Computed values

| Formula | Symmetry | Case | expt. | Theory | V/N [Å³ per atom] |
|---|---|---|---|---|---|
| D022 VPt3 | I4/mmm, no. 139 | - | volume 14.36 Å³/atom (diffraction) | PET-OMat-S (machine-learned potential) | 14.9 |
| monoclinic RbInBr4 | P21/c, no. 14 | - | - | PBEsol | 34.2 |
| Mo3VTe8 | P-6m2 | - | - | rev-vdW-DF2 | 25.3 |
| tetragonal ZrO2 | P42/nmc, no. 137 | - | volume 11.16 Å³/atom (diffraction) | PBEsol | 11.0 |
| trigonal HgZnTe2 | P3m1, no. 156 | - | - | PBE | 33.1 |
| rhombohedral Pb2SSe | R-3m, no. 166 | - | - | rSCAN | 27.8 |
| trigonal In2AlAsP2 | P3m1, no. 156 | under 2 GPa | - | PBEsol | 23.9 |
| BaLaSi4 | P2/m | - | - | PBEsol | 22.7 |
| PtFeNi6 | Cmmm | - | - | r2SCAN | 11.4 |
| rock-salt ScN | Fm-3m, no. 225 | - | volume 11.46 Å³/atom (diffraction) | r2SCAN | 11.5 |
| SnHgSeTe | Pmm2 | - | - | r2SCAN | 29.1 |
| monoclinic BaO6BrCl | Cc, no. 9 | biaxially strained by +2.4% in the (010) plane | - | MACE-MPA-0+D3(BJ) (machine-learned potential) | 18.1 |